Computed values

With HSE, we obtain for Zr7Cr (Cmmm) a calculated band gap of 0.00 eV.

Calculations on CaRuCu2 (R3m) with SOGGA yield a calculated band gap of 0.00 eV.

Calculations on Nb2Pt (I4/mcm) (-0.8% biaxial strain in the (001) plane) with WC yield a calculated band gap of 0.00 eV. When unstrained Nb2Pt (P42/mnm) is measured, the band gap is 0 eV (a metal, no gap).

With HISS, we obtain for CrPd4Au (Pmmm) a calculated band gap of 0.00 eV.

With HISS, we obtain for Cu2ZnSiSTe3 (Cm) a calculated band gap of 1.56 eV.

With GAM, we obtain for Sn3InO (Pm-3m) (+2% biaxial strain in the (001) plane) a calculated band gap of 0.00 eV.

With HSE, we obtain for MgPb5 (P-62m) a calculated band gap of 0.00 eV.

Calculations on Ti2MoZn (Fm-3m) with DFT-LDA yield a calculated band gap of 0.00 eV.

With HSE, we obtain for MgGa2PbN4 (I-42m) a calculated band gap of 1.59 eV.

With rVV10, we obtain for Ti4SnGeAs2Te4 (I-42m) (at 6 GPa) a calculated band gap of 0.00 eV.

Calculations on Cu2In (C2/c) with PBEsol+D3(BJ) yield a calculated band gap of 0.00 eV.

Calculations on Ba2Ga3Si (P6/mmm) (-3% biaxial strain in the (11-20) plane, other dimensions held) with DFT-LDA yield a calculated band gap of 0.00 eV.

Calculations on Ta2TiGeSi5 (C2) with GGA-PBEsol yield a calculated band gap of 0.00 eV.

Calculations on LaAuSO2 (P21) (-1.2% biaxial strain in the (001) plane) with HSE yield a calculated band gap of 2.28 eV.

With DD-RSH-CAM, we obtain for RbAgI2O6 (Pm) a calculated band gap of 4.45 eV.

With GGA-PBEsol, we obtain for MgZn4S4Te (R3m) a calculated band gap of 0.24 eV.

Calculations on tI16-B2CO with r²SCAN yield a calculated band gap of 3.47 eV.

Calculations on PdGeS4 (C2/m) with HSE06+D3(BJ) yield a calculated band gap of 1.15 eV.

Calculations on Cs2Cd2SnTe4 (C2/m) (-1% uniaxial strain along [100]) with HISS yield a calculated band gap of 1.74 eV.

Calculations on PdCu (P4/mmm) (on the lattice of AuCu) with N12 yield a calculated band gap of 0.00 eV. In experiments on unstrained PdCu (Pm-3m), the band gap is 0 eV (metallic, no gap).

Calculations on CsRb2YI6 (R3) with r²SCAN yield a calculated band gap of 4.04 eV.

With HSE, we obtain for Ra3Sr3S5O (Cm) a calculated band gap of 3.29 eV.

With evGW0@r²SCAN, we obtain for BeMg3Se4 (I-42m) (on the lattice of BeMg3S4) a calculated band gap of 4.37 eV.

With HSE, we obtain for MnPtO4 (I41md) a calculated band gap of 1.37 eV.

Calculations on Li2CdSnS3Se (Cm) with HSE yield a calculated band gap of 2.69 eV.

Calculations on AlBiO4 (Cmcm) with GW (G0W0@HSE06) yield a calculated band gap of 2.50 eV.

With HSE, we obtain for Ga2BAs3 (P3m1) a calculated band gap of 0.84 eV.

With optB88-vdW, we obtain for Cu4Si (I4/m) (+1.5% uniaxial strain along [001]) a calculated band gap of 0.00 eV.

With HSE12, we obtain for L12 NbRh3 (+1.5% biaxial strain in the (110) plane) a calculated band gap of 0.00 eV.

With MS2, we obtain for Ti2AlC (R-3m) a calculated band gap of 0.00 eV. Experimentally, Ti2AlC (MAX phase) has a band gap of 0 eV (metallic, no gap).

With HSE, we obtain for Al5C3N (P63mc) (-1% uniaxial strain along [11-20]) a calculated band gap of 1.64 eV. Experimentally, unstrained Al5C3N (alloy, P63/mmc) has a band gap of 2.2 eV.

With M06-SX, we obtain for Li2PbGeSe4 (I-42m) a calculated band gap of 2.71 eV.